Bi12GeO20 (I23), on the r2SCAN structure by mTASK => theoretical E_g^dir 4.36 eV
alpha-SrAl2O4 by r²SCAN0 => theoretical E_g^dir 7.22 eV [expt.: band gap = 6.5 eV]
TlBiS2 (R-3m), on the r2SCAN+rVV10 structure by G0W0@r²SCAN, plus r²SCAN's shift by spin-orbit coupling => theoretical E_g^dir 0.40 eV [expt.: band gap = 0.4 eV]
tetragonal ZnBr2 (I41/acd, tetragonal) by r²SCAN+D4 => theoretical E_g^dir 3.85 eV
monoclinic Rb3Nb2AsSe11 (Cc, monoclinic), at the r2SCAN+rVV10 geometry by B3LYP => theoretical E_g^dir 2.43 eV
scheelite-type HfGeO4 by DFT (PBEsol) => theoretical E_g^dir 4.29 eV
monoclinic LaVO4 (P21/c, monoclinic), r²SCAN-relaxed geometry by r²SCANh => theoretical E_g^dir 4.93 eV
orthorhombic Dy4GaSbS9 (Aea2, orthorhombic) by optB88-vdW (remark: 4f levels left out) => theoretical E_g^dir 2.24 eV [expt.: band gap = 2.58 eV (orthorhombic)]
Bi2Mo3O12 (P21/c), on the r2SCAN structure by HSE06 hybrid DFT => theoretical E_g^dir 3.71 eV [expt.: band gap = 2.88 eV]
calciotantite (CaTa4O11), r²SCAN-relaxed geometry by HSE06 hybrid DFT => theoretical E_g^dir 5.22 eV [expt.: band gap = 4.5 eV (optical transmission)]
orthorhombic KGaSnSe4 (I222, orthorhombic) by r²SCAN, corrected for spin-orbit coupling => theoretical E_g^dir 2.09 eV [expt.: KGaSnSe4 (γ, cubic, Pa-3): band gap = 2.1 eV]
pyrite-type OsS2 (Pa-3), on the r2SCAN structure by QSGW with the vertex => theoretical E_g^dir 1.32 eV
cubic SiB6 by PBE0 => theoretical E_g^dir 1.71 eV [expt.: SiB6 (Pnnm): band gap = 0.5 eV (approximate)]
cubic spinel CdCr2O4 by HSE06+D3 => theoretical E_g^dir 4.35 eV
monoclinic SbTeI (C2/m, monoclinic), at the r2SCAN+rVV10 geometry by an optimally tuned hybrid with spin-orbit coupling => theoretical E_g^dir 1.39 eV
orthorhombic BiSeI (Pnma, orthorhombic), at the r2SCAN+rVV10 geometry by HSE06 with spin-orbit coupling => theoretical E_g^dir 1.43 eV [expt.: BiSeI (Pnma): smallest direct gap = 1.39 eV (film, room-temperature photoluminescence peak)]